Tersoff (force field) run on Ge3 Si7 (Imm2), -0.8% biaxial strain in the (001) plane finished: strain energy = 1.233 meV/atom, avg. in-plane stress (+ = tension) = -1.194 GPa
WC run on ZB InP finished: VRH shear modulus G = 32.44 GPa, VRH Young's modulus = 83.91 GPa, elastic stiffness coefficient c11 = 95.56 GPa, elastic stiffness coefficient c12 = 53.65 GPa, elastic stiffness coefficient c44 = 43.48 GPa; vs experiment: shear modulus = 34.3 GPa (isotropic average of measured elastic constants), Young's modulus = 86 GPa, C11 = 102.2 GPa (single crystal, 298 K), C12 = 57.6 GPa (single crystal, 298 K), C44 = 45.5 GPa
GGA-PBE run on β-Si₃N₄, started as P63/m finished: elastic stiffness coefficient c33 = 522.8 GPa, elastic stiffness coefficient c44 = 99.80 GPa; vs experiment: C33 = 600 GPa (β, whiskers), C44 = 120 GPa (β, single crystal, single-crystal grains in sintered ceramic)
r2SCAN+rVV10 run on SnGe5N8 (R-3m) finished: average electron effective mass = 0.19 m₀
r²SCAN run on Hf1 O8 Ti1 Zr2 (I-42m), +1.5% uniaxial strain along [110], other dimensions held finished: directionally averaged hole effective mass (harmonic mean) = 1.735 m₀, strain energy = 1.886 meV/atom, uniaxial stress (+ tensile, − compressive) = 4.219 GPa
DFT-LDA run on Ca1 Hg1 Mg2 O4 (R3m) finished: average electron effective mass = 0.35 m₀
PET-OMat-S (machine-learned potential) run on GaAl2N3 (I-4m2) finished: B_0 = 183 GPa
PBE+U run on MnZnOTe (P3m1) finished: magnetization M = 1.25 μ_B/atom
GGA-PBE run on Nb1 Ta1 (P4/mmm) finished: density ρ = 12.49 g/cm³, average nearest-neighbor distance ⟨d_NN⟩ = 2.870 Å
MACE-MPA-0 (machine-learned potential) run on Co1 Mn1 S1 Se1 (P-6m2) finished: volume = 15.9 Å³/atom
GGA-PBEsol run on Ag2 Ni1 Sn1 (Pmmn) finished: DOS near E_F (about ±0.2 eV) = 0.411 states/eV per atom
GGA-PBE run on B2 RuAl (Pm-3m) (remark: without LO-TO splitting) finished: highest optical phonon frequency at Γ = 308 cm⁻¹
Stillinger-Weber (force field) run on Cd1 Se4 Zn3 (Pmm2), +3.6% biaxial strain in the (100) plane, other dimensions held finished: strain energy = 28.27 meV/atom, avg. in-plane stress (+ = tension) = 5.018 GPa
HSE03 run on Hf1 La2 O6 Pb1 (R-3), +3% biaxial strain in the (0001) plane finished: calculated E_g^dir = 3.340 eV
r²SCAN run on Ge2 Hf1 O8 Si1 (Pm) finished: volume = 9.7 Å³/atom
GGA-PBE run on Ge3Si (P3m1), -3% biaxial strain in the (0001) plane finished: volume = 21.7 Å³/atom
AM05 run on Cd1 Hg1 Te3 Zn1 (Imm2) finished: directionally averaged hole effective mass (harmonic mean) = 0.100 m₀
GGA-PBE run on Cd3 Ge1 In2 O8 (Cm) (remark: doubtful: it includes the strain energy of another functional's geometry) finished: E_form = -1.21 eV/atom
MACE-MPA-0 (machine-learned potential) run on MgCdZnO3 (P3m1) finished: elastic stiffness coefficient c44 = 26.10 GPa
GGA-PBEsol run on Re1 S1 Se3 W1, ultrathin sheet, -1.5% biaxial strain in its plane finished: DOS near E_F (about ±0.2 eV) = 0.380 states/eV per atom, strain energy = 5.573 meV/atom, average in-plane stress σ_2D (+ tensile, − compressive) = -2.004 N/m
r²SCAN run on P2 Sn1 Zn1 (I-42d), on the lattice of ZnSnAs2 finished: calculated electronic band gap = 0.67 eV; vs experiment: unstrained P2 Sn1 Zn1 (I-42d): band gap = 1.66 eV (298 K, direct)
GGA-PBE run on Al1 N2 Sc1 (P4/mmm), on the lattice of ScGaN2 finished: VRH shear modulus G = 136.0 GPa, VRH Young's modulus = 319.8 GPa, elastic stiffness coefficient c11 = 389.4 GPa, elastic stiffness coefficient c12 = 2.84 GPa, elastic stiffness coefficient c13 = 108.6 GPa
GGA-PBEsol run on Al2 In1 N6 Sc3 (Cm), -0.75% biaxial strain in the (001) plane finished: volume = 10.3 Å³/atom
GGA-PBEsol run on cubic K₂SnBr₆ finished: calculated E_g^dir = 1.144 eV